Computed values

Calculations on a (010) surface slab of MgSc3Zn (thickness ≈ 10 Å, indexed as {001} in the underlying tetragonal cell, Y substituted for the outermost Sc) with r2SCAN meta-GGA yield a work function of 3.29 eV.
Calculations on a (001)-oriented surface of V4Rh (space group No. 12) (10.5 Å thin film) with HISS yield a work function of 3.91 eV.
Calculations on a (110)-oriented surface of Co3Pt5 (space group No. 123) (9.5 Å thin film) with BEEF-vdW yield a work function of 5.40 eV.
Calculations on a (10-10)-oriented surface of Y2MnGa3 (space group No. 194) (4.8 Å thin film) with r2SCAN meta-GGA yield a work function of 3.10 eV.
With r2SCAN meta-GGA, we obtain for a (010) surface slab of Sc2ZrNiAu2Al3 (approximately 12 Å in thickness, {10-10}-oriented with respect to the parent hexagonal axes) a work function of 3.83 eV.
With DFT-LDA, we obtain for the (0001) surface of Sc4Co2Au (space group R-3m) (21.3 Å film) a work function of 2.93 eV.
Calculations on a (100)-oriented surface of U2Ir2Sn (space group No. 127) (3.8 Å thin film) with DFT (PBEsol) yield a work function of 3.52 eV.
Calculations on a (001) surface slab of La3RhSe2 (ca. 9 Å thick, in the ordered crystal's own setting) with r2SCAN meta-GGA yield a work function of 2.70 eV.
With DFT (PBEsol), we obtain for a (11-20)-oriented surface of YZrB4 (space group No. 191) (4.8 Å thin film) a work function of 3.66 eV.
Calculations on a (101)-oriented surface of VPt3Zn2 (space group No. 123) (10.7 Å thin film) with vdW-DF3-opt1 yield a work function of 5.03 eV.
In experiments on NiSi (Pnma), the work function is 4.82 eV. With DFT (PBEsol), we obtain for a (001)-oriented surface of MnP-type nickel monosilicide (5.5 Å thin film) a work function of 4.35 eV.
Calculations on the (110) surface of WPtNi (space group I4mm) (5.8 Å film) with vdW-DF-C09 yield a work function of 4.76 eV.
With HSE06 hybrid DFT, we obtain for a (001)-oriented surface of TaIr2 (space group No. 141) (12.0 Å thin film) a work function of 5.04 eV.
With optPBE-vdW, we obtain for a (101) surface slab of PdAuAl4 (approx. thickness: 14 Å, orientation: {111} (parent cubic basis), substitution: Ga for outermost Al) a work function of 4.58 eV.
Calculations on a Nb-for-W substitution (Nb_W) in a sheet of WMoTe4 (1 out of 6) with DFT (PBEsol) yield a work function of 4.96 eV.
Calculations on the (010) surface of W2MoVO8 (space group Cmmm) (10.2 Å film) with DFT (PBEsol) (remark: doubtful) yield a work function of 5.03 eV.
With DFT (PBEsol), we obtain for a (100) surface slab of VRh2 (roughly 10 angstroms thick) a work function of 4.53 eV.
Calculations on the (001) surface of Pt4AuSn (space group P21/m) (20.8 Å film) with HSE06 hybrid DFT yield a work function of 5.12 eV.
Calculations on the (11-20) surface of Rh2CoAl (space group P3m1) (8.0 Å film) with DFT (PBEsol) yield a work function of 4.50 eV.
With HSE06 hybrid DFT, we obtain for a (010)-oriented surface of NbVMo2B4 (space group No. 38) (6.3 Å thin film) a work function of 4.23 eV.
Calculations on a (101)-oriented surface of PtCu4 (space group No. 139) (10.8 Å thin film) with r2SCAN+SOC yield a work function of 4.74 eV.
With BEEF-vdW, we obtain for a (100)-oriented surface of ZrPd2Al5 (space group No. 139) (6.1 Å thin film) a work function of 4.67 eV.
Calculations on a (100)-oriented surface of Pd2In (space group No. 62) (11.3 Å thin film) with r2SCAN meta-GGA (remark: doubtful) yield a work function of 4.31 eV.
With r2SCAN meta-GGA, we obtain for the (110) surface of Ca2PdAu (space group Fm-3m) (12.5 Å film) a work function of 2.81 eV.
Experiment gives Al (fcc, Fm-3m) a work function of 4.28 eV ((110) face). With AM05, we obtain for a (110)-oriented surface of aluminum (space group No. 139) (22.0 Å thin film) a work function of 4.07 eV.
Calculations on a (100)-oriented surface of HfTiNi2Si2 (space group No. 31) (3.7 Å thin film) with DFT (PBEsol) yield a work function of 4.41 eV.
Calculations on the (100) surface of Zr3B4 (space group Immm) (8.0 Å film) with r2SCAN meta-GGA yield a work function of 3.40 eV.
With r2SCAN meta-GGA, we obtain for the (010) surface of NbW4Mo (space group Amm2) (6.3 Å film) (remark: doubtful: the cells may differ in a second way, such as a distortion that only some of them made, so their differences needn't come from the stated change) a work function of 4.00 eV.
With r2SCAN+D3(BJ), we obtain for an atomically thin sheet of Hf2TiTe6 (space group No. 12) (1-layer) a work function of 4.87 eV.
Calculations on a (100)-oriented surface of Fe3Pt (space group No. 139) (3.7 Å thin film) with r2SCAN meta-GGA yield a work function of 4.46 eV.
Calculations on a (100)-oriented surface of TiCu8 (space group No. 139) (7.7 Å thin film) with r2SCAN meta-GGA yield a work function of 4.63 eV.
With HISS, we obtain for a (0001)-oriented surface of Mn3Ga4 (space group No. 166) (6.5 Å thin film) (remark: doubtful) a work function of 4.90 eV.